Simulation summary

| compound | space group | system | theory | remark | result | experiment |
|---|---|---|---|---|---|---|
| Ga2Al3P2As3 | Cm | +2.4% biaxial strain in the (001) plane | PBE | - | longest distance from P to its first shell of neighbours 2.434 Å; strain normal to the (001) plane -2.036 % | - |
| tetragonal B₄C₄CaTi | P4/m, no. 83 | -1% biaxial strain in the (001) plane | PBEsol | - | volume 8.9 Å³ per atom | - |
| Au2InGaO4 | C2/m | - | r²SCAN | - | volume 13.3 Å³ per atom | - |
| tetragonal CMnY | P4/nmm, no. 129 | - | PET-OMat-S (machine-learned potential) | - | volume 15.0 Å³ per atom | - |
| orthorhombic GeNi | Pnma, no. 62 | +2% biaxial strain in the (001) plane | PBE | - | volume 14.0 Å³ per atom | unstrained GeNi (Pnma): volume = 13.40 Å³/atom (diffraction) |
| 1T-HfS₂ | P3̄m1, no. 164 | +2.4% biaxial strain in the (0001) plane | PET-MAD-S 1.6+D3(BJ) (machine-learned potential) | - | energy relative to the unstrained cell 12.33 meV/atom; mean in-plane stress, positive in tension 3.560 GPa | - |
| hexagonal-diamond Ge | P63/mmc | - | PBE | - | shear modulus (Hill average) 43.72 GPa; Young's modulus (Hill average) 105.3 GPa; elastic constant C11 122.3 GPa; elastic constant C12 31.21 GPa; elastic constant C13 21.40 GPa; elastic constant C33 140.8 GPa | Ge (Fd-3m): Young's modulus = 131.6 GPa (isotropic aggregate from single-crystal elastic data); Ge (diamond cubic, Fd-3m): shear modulus = 52 GPa (300 K, square root of c44(c11-c12)/2 from single-crystal constants) |
| tetragonal HfO₈TiZr₂ | P4̄2m, no. 111 | - | PBE | - | lattice constant a 5.101 Å; lattice constant c 5.089 Å; density 6.732 g/cm³; mean distance to the nearest neighbour 2.005 Å; shortest distance from Ti to its first shell of neighbours 1.870 Å; longest distance from Ti to its first shell of neighbours 1.870 Å | - |
| HfSeS | P-3m1 | +1.5% biaxial strain in the (0001) plane | LDA | - | volume 22.4 Å³ per atom | - |
| trigonal InN₃Y₂ | P3̄m1, no. 164 | +2% uniaxial strain along [0001], other dimensions held | LDA | - | energy relative to the unstrained cell 5.380 meV/atom; uniaxial stress, positive in tension 6.610 GPa | - |
| orthorhombic GeSi₂ | Imma, no. 74 | at 6 GPa | PBE0@PBE | - | calculated band gap 1.54 eV | - |
| BiPN2Cl4 | Cm | - | PBE+D3(BJ) | doubtful | hole mass (harmonic mean over directions) 3.721 m_e | - |
| HfTeF2 | P4/mmm | - | RPBE | - | bulk modulus 73 GPa | - |
| orthorhombic AlAs₂CuMg | Pmmm, no. 47 | - | PBE | - | volume 22.6 Å³ per atom | - |
| hexagonal NPa | P6₃/mmc, no. 194 | - | revTPSS | - | formation energy -1.20 eV per atom | - |
| rhombohedral Al₅Ni | R3̄c, no. 167 | - | PBE | - | volume 15.0 Å³ per atom | - |